NiAs-type IrSn (P63/mmc)
functional: r2SCAN+rVV10
remark: doubtful: it includes the strain energy of another functional's geometry
enthalpy of formation: -0.28 eV atom⁻¹

ordered In₀.₂₅Ga₀.₇₅Te (P6₃mc), tin-for-gallium substitution (SnGa) (site 1 of 3), sublattice concentration 1/18
functional: r2SCAN+D3(BJ)
a-axis length: 4.143 Å
lattice parameter c: 34.43 Å
doped-site bond distance d_avg, averaged over the 4 nearest neighbours: 2.898 Å
volumetric strain based on volume per atom: 0.817 %

UWB₄ (uranium tungsten boride) (Cmmm), neutral uranium vacancy (VU), 24-atom supercell
functional: HSE06
electronic density of states near the Fermi level (within about 0.4 eV): 0.172 states/eV per atom
degree of spin polarisation around EF: 22.84 %
largest atomic spin magnetic moment: 1.635 μB

Mg2Pt5Cu (I4/mmm)
functional: r²SCAN
a-axis length: 5.573 Å
lattice parameter c: 7.637 Å

Ta₄SnC₂P, (11-20) film, thickness: approx. 8 Å, indexing: ordered cell, substitution: Al for outermost Sn
functional: r²SCAN
theoretical energy gap: 0.00 eV

PNO (P32), C substituting for N, 16.7% C
functional: HISS
theoretical largest Eg near the Fermi energy: 3.288 eV
theoretical ε(lowest unoccupied) − ε(highest occupied): 2.788 eV
cell spin magnetic moment: 1 μB
largest atomic spin magnetic moment: 0.434 μB

Sr₂SnO₄ (strontium tin oxide) (P4₂/ncm), selenium-for-oxygen substitution (SeO) (site 1 of 3), sublattice concentration 1/16
functional: GW (G0W0@PBEsol)
theoretical largest Eg near the Fermi energy: 3.184 eV
theoretical ε(lowest unoccupied) − ε(highest occupied): 3.184 eV
experiment: undoped Sr2SnO4 (Cmce): optical gap = 4.6 eV (roughly, at an unstated temperature, by optical absorption)

Ag (Fm-3m), (311) surface, 7.3 Å film
functional: EAM (force field)
surface energy per unit area: 0.76 J/m²
experiment: Ag (Fm-3m): mean surface energy = 1.14 J/m² (crystal-vapour)

Y4Hf3O12 (P-1)
functional: PBEsol
enthalpy of formation: -3.73 eV atom⁻¹

EuIrSn₂ intermetallic (Cmcm), (010) surface, slab thickness = 5.5 Å
functional: HSE06
remark: doubtful: it includes the strain energy of another functional's geometry
surface energy per unit area: 0.74 J/m²

IrRh2Zn (I-4m2), neutral Ir-on-Rh antisite (site 1 of 2), 32-atom cell
functional: HSE06
remark: doubtful: the average over energy may be far from the value at the Fermi level itself, and can even change the other way
electronic density of states near the Fermi level (within about 0.4 eV): 0.517 states/eV per atom

Zr₂TiNbN₄ (zirconium titanium niobium nitride) (P6̄m2), (112̄0) surface, slab thickness = 7.6 Å
functional: BEEF-vdW
remark: doubtful: it includes the strain energy of another functional's geometry
surface energy per unit area: 2.41 J/m²

MgPb₃S₃Se (Cm)
functional: HSE06
average volume per atom: 25.2 Å3/atom

MgHg4SeTe4 (Imm2)
functional: mBEEF
remark: doubtful: it includes the strain energy of another functional's geometry
enthalpy of formation: -0.43 eV atom⁻¹

PtNiCu₂Al₆ intermetallic (Cm), iridium-for-platinum substitution (IrPt), sublattice concentration 1/4
functional: MACE-MPA-0 (machine-learned potential)
substitution energy E_sub: 0.18 eV

BaSi2 (Pnma)
functional: optB88-vdW
theoretical largest Eg near the Fermi energy: 0.701 eV
theoretical ε(lowest unoccupied) − ε(highest occupied): 0.701 eV
experiment: band gap = 1.3 eV